Calculated properties

ZrN [P63/mmc], +0.8% biaxial strain in the (0001) plane / r2SCAN / cell volume per atom 12.2 Å^3/atom; vs lab value: unstrained ZrN (Fm-3m): volume 11.99 Å³/atom (diffraction)
Dy2Co5Al12 [R-3m] / PBE / cell volume per atom 15.4 Å^3/atom
Cs2TlMnCl6 [Fm-3m] / PBEsol / cell volume per atom 29.4 Å^3/atom
InGaAl2P4 [P3m1], biaxial ε_∥ = +1.5%, (0001) plane / PET-OMat-S (machine-learned potential) / cell volume per atom 22.7 Å^3/atom